Calculated properties

Crystal & Space group & Case & measured & Method & Remark & Result \\
\hline
Lu$_2$Pb$_2$O$_7$ & Fd$\bar{3}$m, No. 227 & - & - & MACE-MPA-0 (machine-learned potential) & - & energy of formation -2.3 eV/atom \\
BaOsF$_6$ & R$\bar{3}$m, No. 166 & - & - & r2SCAN+D3(BJ)-ATM & - & largest spin moment on one atom 1.209 μB \\
Ir$_2$Ni & P$\bar{3}$m1, No. 164 & - & - & HSE12s & - & density of states within about 0.2 eV of the Fermi level 0.670 states/eV per atom; mean Fermi velocity 6.564 10⁵ m/s \\
Cu4Cd2SiGeS8 & Amm2 & - & - & DFT-r2SCAN & - & volume 19 Å³/atom \\
HfFePd$_6$ & P4/mmm, No. 123 & - & - & DFT-HSE06 & - & net moment 0.6 μB/atom \\
Mn$_2$Rh$_5$Cu & I4/mmm, No. 139 & - & - & PBEsol+DMFT & not the ground state & calculated band gap 0.0 eV \\
SiC & P3m1, No. 156 & +1% biaxial strain in the (11-20) plane & unstrained SiC (6H, P63mc): hole mass = 1 m_e & DFT (LDA) & - & hole mass (harmonic mean over directions) 0.647 m_e \\
Rh$_2$CoRuAl$_4$ & R$\bar{3}$m, No. 166 & - & - & DFT-PBEsol & - & volume 13 Å³/atom \\
CuZn & Pmmn, No. 59 & - & CuZn (Pm-3m): shear modulus = 36.9 GPa (298 K, Hill average of single-crystal elastic constants, ultrasonic), Poisson's ratio = 0.356 (298 K, adiabatic, Hill average of single-crystal elastic constants, ultrasonic); CuZn (bcc): Young's modulus = 98.067 GPa (polycrystal); CuZn (Pm-3m): Debye temperature = 299 K & SevenNet-l3i5 (machine-learned potential) & - & shear modulus (Hill average) 20.23 GPa; Young's modulus (Hill average) 57.24 GPa; Poisson's ratio (Hill average) 0.415; longitudinal speed of sound in a polycrystal 4.123 km/s; transverse speed of sound in a polycrystal 1.572 km/s; elastic Debye temperature 225.3 K \\
ScAuGa & P-62m & - & - & DFT-PBEsol & - & density of states within about 0.2 eV of the Fermi level 0.242 states/eV per atom; energy relative to the P-6m2 structure -26.52 meV/atom \\
Fe$_3$B & Pnma, No. 62 & -1% biaxial strain in the (010) plane & - & DFT-r2SCAN & - & net moment 1.8 μB/atom \\
Ba$_2$CuO$_2$Cl$_2$ & I4/mmm, No. 139 & on the lattice of Sr2CuO2Cl2 & - & GAM & - & density of states within about 0.2 eV of the Fermi level 0.122 states/eV per atom \\
Sr$_6$CSeCl$_6$ & P4/mmm, No. 123 & - & - & GAM & - & shear modulus (Hill average) 19.21 GPa; Young's modulus (Hill average) 47.98 GPa; elastic constant C11 73.19 GPa; elastic constant C12 11.74 GPa; elastic constant C13 12.41 GPa; elastic constant C33 67.47 GPa \\
V$_2$Rh & I4/mmm, No. 139 & - & - & SevenNet-0 (machine-learned potential) & without LO-TO splitting & top optical phonon 275 cm-1 \\
Ti$_2$FePdAs$_2$ & I$\bar{4}$2d, No. 122 & at 2.5 GPa & - & BLYP & - & calculated smallest direct gap 0.814 eV \\
NbW$_3$Se$_5$Te$_3$ & P3m1, No. 156 & - & - & DFT-HSE06 & - & density of states within about 0.4 eV of the Fermi level 0.199 states/eV per atom \\
In$_2$GaS & Cmcm, No. 63 & - & - & DFT-HSE06 & - & density of states within about 0.2 eV of the Fermi level 0.287 states/eV per atom \\
Ni2Cu2InBi & P-6m2 & - & - & DFT-HSE06 & - & calculated band gap 0.0 eV \\
Ti$_2$Nb$_3$Ru$_5$ & P4/mmm, No. 123 & - & - & DFT-r2SCAN & - & density of states within about 0.2 eV of the Fermi level 0.877 states/eV per atom \\
Fe$_3$Ni$_2$ & P$\bar{3}$m1, No. 164 & - & - & PBEsol+DMFT & - & largest lasting moment of a d shell in the paramagnet 2.453 μB; largest instantaneous moment of a d shell 2.713 μB \\
Na2LaSbTe3S & Pm & - & - & DFT-HSE06 & - & volume 31 Å³/atom \\
BeP$_2$ & P2$_1$/c, No. 14 & -0.5% biaxial strain in the (010) plane & - & GLLB-SC & - & hole mass (harmonic mean over directions) 0.441 m_e \\
Sc$_5$Pt$_4$Sn & P4/mmm, No. 123 & - & - & MS-B86bl & - & energy of formation -1.1 eV/atom \\
ε-InSe & P-6m2 & +2.4% uniaxial strain along [11-20] & unstrained InSe (P-6m2): band gap = 1.31 eV (4 K, near-band-edge photoluminescence peak) & HSE12s & - & calculated smallest direct gap 1.076 eV \\
Ni$_7$Pd$_2$ & P$\bar{6}$2m, No. 189 & - & - & WC & - & net moment 0.6 μB/atom \\
Co$_5$Al & P4/mmm, No. 123 & on the lattice of Pt5Al & - & DFT-PBEsol & - & mean distance to the nearest neighbour 2.633 Å; mean distance from the Co site to its 12 nearest neighbours 2.727 Å \\
CdCrF6 & R-3 & - & - & r2SCAN-L & - & largest spin moment on one atom 1.845 μB \\
Ti$_6$RuRh & I4/mmm, No. 139 & on the lattice of Zr6RuRh & - & DFT-r2SCAN & - & bulk modulus 44 GPa \\
Fe2Co7 & P-62m & - & - & DFT-r2SCAN & - & density of states within about 0.2 eV of the Fermi level 0.800 states/eV per atom; spin polarisation near the Fermi level -67.52 %; largest spin moment on one atom 2.796 μB \\
MgRh$_4$Al$_3$ & I4/mmm, No. 139 & - & - & DFT-r2SCAN & - & energy of formation -1.1 eV/atom \\
VTe$_2$ & R3m, No. 160 & at 0.5 GPa & - & r2SCAN+D3(BJ) & - & net moment 0.3 μB/atom \\
GeSi3O8 & Cmmm & on the lattice of SnSi3O8 & - & DFT-PBEsol & - & mean distance to the nearest neighbour 1.825 Å; mean distance from the Ge site to its 6 nearest neighbours 1.924 Å \\